DFT results

At the r²SCAN level, GaNb4S8 (F-43m) shows a magnetic moment of 0.00 μB per atom.

According to BLYP, the Mn-Ga compound MnGa<sub>4</sub> (Im-3m) (remark: in its own antiferromagnetic order) has a magnetic moment of 0.00 μB per atom.

According to SCAN, half-Heusler MnPtSn has a magnetic moment of 1.35 μB per atom. When MnPtSn (F-43m) is measured, the net moment is 1.14 μB/atom.

At the revPBE level, the europium zinc phosphide EuZn<sub>2</sub>P<sub>2</sub> (P-3m1) shows a magnetic moment of 1.40 μB per atom. Experiment gives it a saturation moment per atom of 1.4 μB (trigonal anti-La2O3 (CaAl2Si2) type, single crystal, in a saturating field, magnetisation versus field).

At the optB88-vdW level, α-Sc shows a magnetic moment of 0.00 μB per atom.

According to revPBE, perovskite KNiF3 (Pm-3m) (remark: in its own antiferromagnetic order) has a magnetic moment of 0.00 μB per atom.

At the AM05 level, the titanium nickel oxide Ti<sub>4</sub>Ni<sub>2</sub>O (Fd-3m) shows a magnetic moment of 0.00 μB per atom.

According to optB88-vdW, pyrite-type RhSe<sub>2</sub> (Pa-3) has a magnetic moment of 0.00 μB per atom.

According to RPBE, orthorhombic Cr<sub>7</sub>C<sub>3</sub> has a magnetic moment of 0.00 μB per atom.

According to MS2, hexagonal Sc<sub>3</sub>In (P6<sub>3</sub>/mmc) has a magnetic moment of 0.40 μB per atom. Measurements on it find a saturation moment per atom of 0.038 μB (approximate).

According to revPBE, the sodium ytterbium sulfide NaYbS<sub>2</sub> (R-3m) (remark: in its own antiferromagnetic order) has a magnetic moment of 0.00 μB per atom. Experiment gives it a saturation moment per atom of 0.4 μB (in a saturating field, in the basal plane, high-field magnetization).

According to r2SCAN0, B2 ZrCo has a magnetic moment of 0.48 μB per atom.

At the revPBE+D3 level, dhcp La (P6<sub>3</sub>/mmc) shows a magnetic moment of 0.00 μB per atom.

At the HSE06+D3 level, B2 LuPd shows a magnetic moment of 0.00 μB per atom.

At the rVV10 level, the tantalum chloride TaCl<sub>3</sub> (C2/m) shows a magnetic moment of 0.00 μB per atom.

At the PBEsol level, MnPSe<sub>3</sub> (R-3) (remark: in its own antiferromagnetic order) shows a magnetic moment of 0.00 μB per atom.

At the revTPSS level, Nb3Au (Pm-3n) shows a magnetic moment of 0.00 μB per atom.

According to RPBE, SrMn2As2 (P-3m1) (remark: in its own antiferromagnetic order) has a magnetic moment of 0.00 μB per atom.

According to rev-vdW-DF2, full-Heusler Co<sub>2</sub>TiSn has a magnetic moment of 0.50 μB per atom. Measurements on it find a saturation moment per atom of 0.49 μB (full Heusler).

At the r²SCAN level, the gadolinium silicide GdSi (Pnma) shows a magnetic moment of 3.80 μB per atom. In experiments on GdSi (Pnma), the saturation moment per atom is 3.65 μB (single crystal, in a saturating field, 4.2 K, pulsed-field magnetization up to 40 T).

At the r²SCAN level, kagome-staircase Ni<sub>3</sub>V<sub>2</sub>O<sub>8</sub> shows a magnetic moment of 0.15 μB per atom.

According to MS2, the lutetium iron oxide LuFe<sub>2</sub>O<sub>4</sub> (R-3m) (remark: in its own antiferromagnetic order) has a magnetic moment of 0.00 μB per atom. In experiments on LuFe2O4 (R-3m), the net moment is 0.414 μB/atom (a saturated moment, from the magnetisation).

According to AM05, Gd3Ga5O12 (Ia-3d) (remark: in its own antiferromagnetic order) has a magnetic moment of 0.00 μB per atom.

At the r2SCAN0 level, spinel CuRh2S4 (Fd-3m) shows a magnetic moment of 0.00 μB per atom.